Calculated properties

silicon (Ia-3); r²SCAN; average volume per atom 18 Å³/atom; vs expt.: volume = 18.26 Å³/atom (diffraction)
cadmium selenide (Fm-3m), biaxially strained by +1% in the (001) plane; r²SCAN; N(E) within ~0.2 eV of EF 0.160 states/eV per atom; mean Fermi speed 3.048 10⁵ m/s; energy relative to the unstrained structure 1.773 meV/atom; average in-plane normal stress (+ tensile, − compressive) 1.207 GPa
In3Al3N2As4 (P3m1); PBEsol (remark: without LO-TO splitting); maximum zone-center phonon frequency (no LO-TO splitting) 679 cm⁻¹
Sc2CoIn (P4/mmm), biaxially strained by -1% in the (100) plane; PBEsol; magnetic moment per atom 0.2 Bohr magnetons per atom
SrN3Br (P2_1/m), using the SrN3Cl cell parameters; PBEsol; lowest zone-centre optic mode frequency (negative when imaginary) 82.82 cm⁻¹; average high-frequency dielectric constant 3.713; directionally averaged long-wavelength refractive index 1.927
KBO2 (I-42d); PBEsol; average volume per atom 10 Å³/atom; vs expt.: KBO2 (R-3c): volume = 14.37 Å³/atom (diffraction)
PbGeO4 (P-42_1m), using the SnGeO4 cell parameters; HISS; theoretical Eg 3.6 eV
MgPb3Sn2Te6 (C2/m), at 2 GPa; LDA; theoretical Eg 0.3 eV
Hf2SiGe (Amm2), on the lattice of Ti2SiGe; PBEsol; theoretical Eg 0.0 eV
I8BrCl3 (P1), biaxially strained by -0.75% in the (100) plane; r2SCAN+D3(BJ); average volume per atom 40 Å³/atom
L21 TiPd2In; optB88-vdW; ΔHf -0.6 eV atom⁻¹
CuGeNO (Pmc21); r2SCAN+D3(BJ)-ATM; electron band mass 0.53 mₑ
magnesiocoulsonite (MgV2O4), biaxially strained by +2% in the (001) plane; PBEsol (remark: not the ground state); lowest zone-centre optic mode frequency (negative when imaginary) -132.5 cm⁻¹
HfSn2 (Cmcm), biaxially strained by -2.25% in the (001) plane; HISS; average volume per atom 22 Å³/atom
SnPbMg2SeTe3 (Pm); HSE06; theoretical minimum vertical band gap 1.542 eV
WNbCSi (Pmm2), on the lattice of WMoCSi; PBEsol; N(E) within ~0.2 eV of EF 0.593 states/eV per atom; mean Fermi speed 3.603 10⁵ m/s; direction-averaged Drude plasma frequency 4.690 eV; bulk resistivity × MFP, directional mean 10.37 10⁻¹⁶ Ω m²